First-principles data

According to r2SCAN+rVV10, a (011̄2)-oriented surface of Tl₂O (thallium(I) oxide) in P3̄m1 has a γ_surf of 0.32 J/m2.
According to DFT (r2SCAN), Y₃GaS₆ in Cmc2₁ has a shear elastic modulus of 33 GPa and a Young's modulus of 85 GPa.
According to DFT (r2SCAN), KNi2Si2F in I4/mmm has a mean atomic volume of 16.3 Å³/atom.
At the DFT (r2SCAN) level, Y₁₁Ge₁₀ in I4/mmm shows a mean atomic volume of 23.4 Å³/atom.
At the hybrid DFT (HSE06) level, CaLuAlO₄ in Pnma shows a calculated direct band gap of 5.68 eV, a density of 5.26 g/cm³ and a ΔE vs. competing phases of 20 meV per atom.
At the DFT (r2SCAN) level, EuB2O4 in Pccn shows a shear elastic modulus of 45 GPa and a Young's modulus of 118 GPa.
According to DFT (r2SCAN), Li2TaNbO6 in R3 has an energy of the self-trapped hole level above the valence band maximum of 2.12 eV and a self-trapped hole (STH) binding energy of 0.75 eV.
At the DFT (r2SCAN) level, CdAl2S4 in Pnma shows a density of 3.45 g/cm³, a ΔE vs. competing phases of 38 meV per atom and an E_coh of 3.99 eV/atom. In experiments on CdAl2S4 (thiogallate, I-4), the density is 3.06 g/cm³.
At the DFT (r2SCAN) level, the monoclinic yttrium oxide(201̄) surface shows an ionisation energy of 6.43 eV.
According to DFT (r2SCAN), the point defect v_Mn⁰ in Mn₇Ni₅Al₄ in P4̄3m has a vacancy-induced change in total magnetic moment of 4.14 μ_B.
According to r2SCAN+rVV10, LiAg2SbS4 in I-4 has a density of 4.29 g/cm³, a ΔE vs. competing phases of 23 meV per atom and an E_coh of 3.30 eV/atom.
According to DFT (r2SCAN), the KAg₃GaTa₃O₁₂(101̄1) surface in R3̄ has a γ_surf of 1.03 J/m2.
According to r2SCAN+U (on a learned potential's structures, which DFT didn't relax again where its forces were small, with any size correction from that potential's own relaxations), WO₃ (tungsten trioxide) in I23 (ion: O, by: vacancy, directions: 3) (remark: here with no correction for the supercell's size) has a migration barrier E_m for 3D O diffusion by the vacancy mechanism of 0.33 eV.
According to r2SCAN+rVV10, CsAgHfSe2S in P21/m has a mean atomic volume of 27.4 Å³/atom.
At the r2SCAN+rVV10 level, BaHgTe₂ in I4/mcm shows a shear elastic modulus of 23 GPa and a Young's modulus of 57 GPa.
According to DFT (r2SCAN), Mn₂AlSi₂ in C2/m (ISPIN = 1) has a calculated electronic band gap of 0.00 eV.
At the DFT (r2SCAN) level, the dilute limit of As doping in LiCoGe₂ in Fm3̄m shows an arsenic heat of solution of 0.03 eV, an enthalpy of solution of As at saturation of 1.60 eV, a change in supercell volume due to one As atom of 2.7 Å3 and a heat of solution at saturation minus that from the element of 1.57 eV.
At the DFT (r2SCAN) level, the point defect v_O⁰ in Pb₃Ru₃O₁₀ in P23 shows a vacancy-induced change in total magnetic moment of -1.91 μ_B.
According to hybrid DFT (HSE06), delafossite AgAlO2 in R-3m has a calculated direct band gap of 4.15 eV.
At the DFT (r2SCAN) level, Fe₄CoGeAs₃ in Cm shows a density of 6.99 g/cm³, an E_coh of 3.98 eV/atom and an electronic DOS g(E_F) of 0.332 per eV per atom.
According to hybrid DFT (HSE06), Ba₂P₂S₆ (barium hexathiohypodiphosphate) in P1̄ has a calculated direct band gap of 3.85 eV. In the lab, Ba2P2S6 (P21/c) shows a band gap of 4.3 eV (powder, 295 K, UV-vis diffuse reflectance).
According to RPBE, the Li₅NiCu₂Sn₃(103) surface in I4̄m2 (remark: on the second side of (103), next to Ni) has a DFT-RPBE H₂ dissociation barrier relative to the adsorbed molecule of 0.01 eV.
At the DFT (r2SCAN) level, Mn₅GeB₂ in I4/mcm shows a mean atomic volume of 10.7 Å³/atom.
At the optB86b-vdW level, BaBiSe₂F in P4/nmm shows a ΔH_f of -1.83 eV/atom.
According to DFT (PBEsol), the (110) surface of ZrRuBeSi in F-43m has a work function φ of 3.87 eV.
According to DFT (r2SCAN), a dilute O solute in TaNbC in P3m1 has an enthalpy of solution of O substituting for C of -3.49 eV, a heat of solution of oxygen on the carbon sublattice at the solubility limit of 0.95 eV and a misfit volume of substitutional oxygen on the carbon sublattice of -1.6 Å3.
According to DFT (r2SCAN), IrPd₄Sb₅ in C2/c has a ΔH_f of -0.39 eV/atom.
At the DFT (r2SCAN) level, Ni₃₄PdPt₄AuSnGe₃₈B in Cm shows a ΔH_f of -0.25 eV/atom.
At the r2SCAN+rVV10 level, BTe in P6₃/mmc shows a ΔH_f of 0.16 eV/atom.
At the DFT (r2SCAN) level, InTa₄Se₈ in R3m shows a ΔH_f of -0.88 eV/atom.
At the r2SCAN+U+rVV10 level, Ta₂MoO₆ in P3̄1m shows a largest atomic magnetic moment of 1.83 μ_B, a spontaneous magnetization of 0.00 T and a ferromagnetic stabilization energy relative to the lowest competing magnetic order of -36 meV per magnetic atom.
At the DFT (r2SCAN) level, Hf2W3Os in R-3m shows a net spin moment of 0.00 μB/atom.